DFT-r2SCAN gives tetragonal Sc<sub>2</sub>WIr<sub>5</sub>B<sub>2</sub> (space group #127) an atomic volume of 14 Å³/atom.
r²SCAN+rVV10 gives rhombohedral K<sub>4</sub>PtAs<sub>2</sub> (space group #166) an atomic volume of 35 Å³/atom.
DFT-r2SCAN predicts that Y3Ni2Al9 (space group Immm) has an atomic volume of 18 Å³/atom.
DFT-r2SCAN gives orthorhombic LaBC (space group #19) an atomic volume of 16 Å³/atom.
DFT-r2SCAN predicts that orthorhombic HfNiPd (space group #38) has an atomic volume of 15 Å³/atom.
r²SCAN+U gives monoclinic Na<sub>2</sub>NiPtO<sub>4</sub> (space group #10) an atomic volume of 11 Å³/atom.
In experiments on K2PuCl5 (Pnma), the volume is 27.54 Å³/atom (diffraction). r²SCAN+U gives orthorhombic K<sub>2</sub>PuCl<sub>5</sub> (space group #62) an atomic volume of 28 Å³/atom.
DFT-r2SCAN gives orthorhombic ordered BaGe<sub>0.5</sub>Si<sub>0.5</sub> (space group #38) an atomic volume of 32 Å³/atom.
DFT-r2SCAN gives tetragonal Ti<sub>2</sub>NbAu (space group #123) an atomic volume of 17 Å³/atom.
DFT-r2SCAN predicts that monoclinic Sr<sub>2</sub>Ti<sub>4</sub>O<sub>9</sub>F<sub>2</sub> (space group #12) has an atomic volume of 12 Å³/atom.
r²SCAN+rVV10 predicts that trigonal LiTlInCl<sub>6</sub> (space group #149) has an atomic volume of 25 Å³/atom.
DFT-r2SCAN gives rhombohedral Li<sub>2</sub>ScPuO<sub>6</sub> (space group #146) an atomic volume of 11 Å³/atom.
DFT-r2SCAN predicts that orthorhombic Nb<sub>2</sub>IrB<sub>2</sub> (space group #71) has an atomic volume of 12 Å³/atom.
Experiment gives PbGeO3 (R-3) a volume of 17.08 Å³/atom (293 K, diffraction). DFT-r2SCAN predicts that rhombohedral PbGeO<sub>3</sub> (space group #148) has an atomic volume of 17 Å³/atom.
DFT-r2SCAN predicts that Fe6GeB2 (space group Immm) has an atomic volume of 10 Å³/atom.
In experiments on C4H8Li2O8 (P-1), the volume is 8.76 Å³/atom (120 K, diffraction). r²SCAN+rVV10 predicts that triclinic C<sub>4</sub>H<sub>8</sub>Li<sub>2</sub>O<sub>8</sub> (space group #2) has an atomic volume of 8 Å³/atom.
r²SCAN+rVV10 gives trigonal CsSrNdBr<sub>6</sub> (space group #163) an atomic volume of 42 Å³/atom.
DFT-r2SCAN predicts that hexagonal BaPuN<sub>2</sub> (space group #194) has an atomic volume of 18 Å³/atom.
DFT-r2SCAN predicts that tetragonal CaY<sub>2</sub>Mg<sub>3</sub> (space group #123) has an atomic volume of 29 Å³/atom.
r²SCAN+rVV10 gives monoclinic HgV<sub>2</sub>Te<sub>4</sub> (space group #12) an atomic volume of 27 Å³/atom.
DFT-r2SCAN gives orthorhombic SrPdAu<sub>2</sub>Ge (space group #44) an atomic volume of 21 Å³/atom.
r²SCAN+U predicts that BaAg4Cu3F12 (space group Im-3) has an atomic volume of 15 Å³/atom.
r²SCAN+rVV10 gives tetragonal KAc<sub>5</sub>S<sub>8</sub> (space group #82) an atomic volume of 26 Å³/atom.
DFT-r2SCAN gives tetragonal BaAuAl<sub>2</sub>Si (space group #107) an atomic volume of 22 Å³/atom.